DFT results

- Co2FeSi [Fm-3m]: PBE+D2 (remark: doubtful: it includes the strain energy of another functional's geometry) ΔE_f -0.34 eV per atom [lab value: formation enthalpy -154 kJ/mol, or -0.398 eV/atom (powder, 298 K, high-temperature direct synthesis calorimetry)]
- 4H-SiC, initial space group P63mc, form 1: r2SCAN (remark: doubtful: it includes the strain energy of another functional's geometry) ΔE_f -0.35 eV per atom [lab value: formation enthalpy -0.345 eV/atom (4H)]
- ordered CdS0.5Se0.5 [Pm]: PBEsol (remark: doubtful: it includes the strain energy of another functional's geometry) ΔE_f -0.58 eV per atom
- HInO2 [Pnnm]: SevenNet-l3i5 (machine-learned potential) ΔE_f -1.38 eV per atom
- Bi3SbSe6 [R3m]: PET-MAD-S 1.6+D3(BJ) (machine-learned potential) ΔE_f -0.41 eV per atom
- MgCoO2 [R-3m]: LDA (remark: doubtful: it includes the strain energy of another functional's geometry) ΔE_f -1.93 eV per atom
- Ho2MnNiO6 double perovskite: PBE+U ΔE_f -2.88 eV per atom
- Al3P2As [Imm2]: PBEsol+D3 ΔE_f -0.53 eV per atom
- CrZr3N4 [R-3m]: PBE ΔE_f -1.41 eV per atom
- TiRuO4 [P21/c]: LDA (remark: doubtful: it includes the strain energy of another functional's geometry) ΔE_f -2.38 eV per atom
- CoNiCu [Imm2]: PBE (remark: doubtful: it includes the strain energy of another functional's geometry) ΔE_f 0.11 eV per atom
- Ga3Al2PAs4 [R3m]: PBE+D3(BJ) ΔE_f -0.38 eV per atom